Q: What does DFT (PBEsol) give for cubic perovskite barium metaplumbate (remark: doubtful)?
A: The DOS within ~0.2 eV of EF is 0.094 states/eV per atom.

Q: What does DFT (PBE) give for ideal beta-cristobalite germanium dioxide (at 1.5 GPa)?
A: The me* is 0.32 mₑ.

Q: What does PET-OMat-S (machine-learned potential) give for In2AlGaO6 (Cm) (+4.5% biaxial strain in the (100) plane)?
A: The V/N is 13 Å^3/atom.

Q: What does PBE+D3(BJ) give for AuGaSSe (P-6m2)?
A: The DOS within ~0.2 eV of EF is 0.350 states/eV per atom.

Task: estimate the DFT (PBEsol) result for 4H-Au (P63/mmc) (remark: without LO-TO splitting).
Answer: highest-frequency Γ mode without LO–TO splitting 150 cm-1

Q: What does DFT (PBEsol) give for Na2PtH6 (sodium platinum hydride) (Fm-3m) (+1% biaxial strain in the (001) plane)?
A: The density is 4.276 g/cm³, the avg. NN distance rNN is 1.850 Å, the minimum first-shell coordination distance d_min of H is 1.644 Å, the distance from hydrogen to the furthest atom in its first coordination sphere is 1.644 Å and the relative change in the (001) interplanar spacing is -0.683 %.

Q: What does DFT (PBEsol) give for rock-salt AgF (Fm-3m)?
A: The V/N is 15 Å^3/atom.
Experiment gives it a volume of 14.89 Å³/atom (diffraction).

Task: estimate the DFT (PBEsol) result for CNTi2 (P4/mmm).
Answer: lowest zone-centre optic mode frequency (negative when imaginary) 297.6 cm-1

Task: estimate the DFT (PBE) result for alpha-cesium lead bromide (+1.6% uniaxial strain along [111]).
Answer: computed energy gap 1.8 eV

Q: What does DFT (PBEsol) give for FePdCo2 intermetallic (I4/mmm) (+1.2% biaxial strain in the (001) plane)?
A: The net spin moment is 1.6 μB per atom.

Task: estimate the DFT (r2SCAN) result for hafnium titanate (Pmc21) (+0.75% biaxial strain in the (100) plane).
Answer: directionally averaged hole effective mass (harmonic mean) 3.506 mₑ, E_strained − E_unstrained 0.915 meV/atom and mean biaxial stress (tension positive) 1.100 GPa

Q: What does DFT (PBE) give for BiMn2O6Sb (Cm)?
A: The cell length a is 5.763 Å, the lattice constant b is 5.628 Å, the unit-cell edge length c is 8.073 Å, the density is 6.812 g/cm³, the avg. NN distance rNN is 2.001 Å and the β angle of the conventional unit cell is 92.41 °.